DFT results

[SCAN] Os (P63/mmc): atomic volume = 13.5 Å³ per atom [experiment: volume 13.99 Å³/atom (diffraction)]
[SevenNet-0 (machine-learned potential)] Cd8Ni3Ir3 (No. 12), (010)-plane biaxial strain: +1.6%: atomic volume = 17.9 Å³ per atom
[PET-OMat-S (machine-learned potential)] fluorite-type SiO2 (Fm-3m): atomic volume = 8.0 Å³ per atom [experiment: SiO2 (P3221): volume 12.56 Å³/atom (diffraction)]
[GGA-PBE] C54 TiSi2 (Fddd), at 3 GPa: atomic volume = 13.8 Å³ per atom [experiment: TiSi2 (Fddd) at ambient pressure: volume 14.14 Å³/atom (diffraction)]
[PET-OMat-S+D3(BJ) (machine-learned potential)] AlScCu2O4 (No. 12), +0.5% [010] uniaxial strain: atomic volume = 11.4 Å³ per atom
[SevenNet-0 (machine-learned potential)] CuNi (No. 221): atomic volume = 11.3 Å³ per atom
[GGA-PBEsol] Si2TaGeO8 (No. 25): atomic volume = 10.9 Å³ per atom
[SevenNet-0+D3(BJ) (machine-learned potential)] GeSi3O8 (P3): atomic volume = 16.1 Å³ per atom
[PET-OMAD-S (machine-learned potential)] WPBi (Pmn21): atomic volume = 20.5 Å³ per atom
[PET-OMat-S (machine-learned potential)] Li2Ga (P-62m): atomic volume = 16.1 Å³ per atom [experiment: Li2Ga (Cmcm): volume 15.83 Å³/atom (diffraction)]
[PET-MAD-S 1.6 (machine-learned potential)] InLiAsCl (No. 187): atomic volume = 27.3 Å³ per atom
[PBE+D3(BJ)] 3R-WS2 (R3m), -0.8% uniaxial strain along [11-20]: atomic volume = 17.3 Å³ per atom [experiment: unstrained WS2 (R3m): volume 17.74 Å³/atom (diffraction)]
[rigid-ion Morse (force field)] ZnMgO2 (No. 8), (010)-plane biaxial strain: -1%: atomic volume = 11.8 Å³ per atom
[PET-OMAD-S (machine-learned potential)] IrNiSi2 (Pmm2), +2% biaxial strain in the (001) plane: atomic volume = 12.8 Å³ per atom
[MACE-MPA-0 (machine-learned potential)] SnTiPb2O6 (No. 107), (001)-plane biaxial strain: +0.8%: atomic volume = 13.6 Å³ per atom
[GGA-PBEsol] Zr3Mo2Si3 (P63/mcm): atomic volume = 16.6 Å³ per atom